First-principles data

| compound | symmetry | functional | volume [Å³ per atom] | expt. |
|---|---|---|---|---|
| BiPb2F7 | #8 | DFT (PBEsol) | 15.5 | - |
| chalcopyrite SnBeAs2 | - | r²SCAN+rVV10 | 22.0 | - |
| Tc2ThB2 | #70 | DFT (r2SCAN) | 15.3 | - |
| NaSbF6 | #148 | DFT (r2SCAN) | 15.2 | NaSbF6 (Fm-3m): volume = 17.13 Å³/atom (diffraction) |
| PrRu2P2 | I4/mmm | DFT (r2SCAN) | 17.2 | - |
| Rh6PbGe3Sb | P-6m2 | DFT (r2SCAN) | 16.2 | - |
| AlLi3Se3 | #1 | r²SCAN+rVV10 | 20.6 | - |
| chalcopyrite GaAgTe2 | - | r²SCAN+rVV10 | 30.1 | volume = 29.51 Å³/atom (diffraction) |
| SnO | P213 | DFT (r2SCAN) | 18.1 | SnO (P4/nmm): volume = 17.46 Å³/atom (diffraction) |
| BaCsP7 | #11 | r²SCAN+rVV10 | 29.8 | - |
| WLiCsO4 | #159 | DFT (r2SCAN) | 19.5 | - |
| Mg2PtSi | P63/mmc | r²SCAN+rVV10 | 16.7 | volume = 16.73 Å³/atom (diffraction) |
| VTi4GaO12 | #1 | r²SCAN+rVV10 | 10.3 | - |
| Mo2BC | #63 | DFT (r2SCAN) | 10.3 | - |
| AcZnSi | I41md | DFT (r2SCAN) | 24.5 | - |
| BiIrWO6 | Pna21 | DFT (r2SCAN) | 12.6 | - |